With PET-OMat-S (machine-learned potential), we obtain for In₈NP₇ (P4̄m2) (remark: without LO-TO splitting) a highest optical phonon frequency at Γ of 424 cm⁻¹.
With HSE, we obtain for Sn₂AgMgSr (I4̄m2) (uniaxial strain ∥ [001]: +3%) (remark: without LO-TO splitting) a highest optical phonon frequency at Γ of 224 cm⁻¹.
Calculations on Mo₄W₃Ta (Pmmm) ((100) in-plane biaxial strain of -0.75%) with GGA-PBEsol (remark: without LO-TO splitting) yield a highest optical phonon frequency at Γ of 276 cm⁻¹.
Calculations on GaMnV (I4mm) (uniaxial strain ∥ [001]: +1.5%, transverse dimensions constant) with r²SCAN (remark: without LO-TO splitting) yield a highest optical phonon frequency at Γ of 353 cm⁻¹.
With GGA-PBEsol, we obtain for ordered Cd₀.₂₅Hg₀.₂₅Zn₀.₅S (Cm) (at 4 gigapascals) (remark: without LO-TO splitting) a highest optical phonon frequency at Γ of 342 cm⁻¹.
With r²SCAN, we obtain for AlSb (F-43m) (-1.2% biaxial strain in the (001) plane) (remark: without LO-TO splitting) a highest optical phonon frequency at Γ of 322 cm⁻¹. In the lab, unstrained AlSb (F-43m) shows a highest zone-centre phonon of 319 cm⁻¹ (infrared reststrahlen reflectivity).
Calculations on Pd₂Zr (I4/mmm) with GGA-PBEsol (remark: without LO-TO splitting) yield a highest optical phonon frequency at Γ of 182 cm⁻¹.
Calculations on CsH2N (Cm) (-1% biaxial strain in the (100) plane) with vdW-DF2 (remark: without LO-TO splitting) yield a highest optical phonon frequency at Γ of 3290 cm⁻¹.
With SOGGA, we obtain for In₃CoBa (Pm3̄m) (remark: without LO-TO splitting) a highest optical phonon frequency at Γ of 273 cm⁻¹.
With SevenNet-0 (machine-learned potential), we obtain for AgPtPd₂ (P4/mmm) (remark: without LO-TO splitting) a highest optical phonon frequency at Γ of 159 cm⁻¹.
With GGA-PBEsol, we obtain for Ti2AlN (P63/mmc) (remark: without LO-TO splitting) a highest optical phonon frequency at Γ of 617 cm⁻¹.
Calculations on Al₃P₂As (P6₃mc) with r²SCAN (remark: without LO-TO splitting) yield a highest optical phonon frequency at Γ of 478 cm⁻¹.
Calculations on BiCaS₃ (C2/m) (lattice fixed to that of CaBiSe₃) with PET-OMAD-S (machine-learned potential) (remark: without LO-TO splitting) yield a highest optical phonon frequency at Γ of 390 cm⁻¹.
With r²SCAN, we obtain for LaAuOS (Cmme) (remark: without LO-TO splitting) a highest optical phonon frequency at Γ of 448 cm⁻¹.
With GGA-PBEsol, we obtain for AlWO₄ (Cmmm) ((010) in-plane biaxial strain of +1.2%) (remark: without LO-TO splitting) a highest optical phonon frequency at Γ of 840 cm⁻¹.
With PET-OMat-S (machine-learned potential), we obtain for In₇P₄As₂Sb (R3m) (remark: without LO-TO splitting) a highest optical phonon frequency at Γ of 306 cm⁻¹.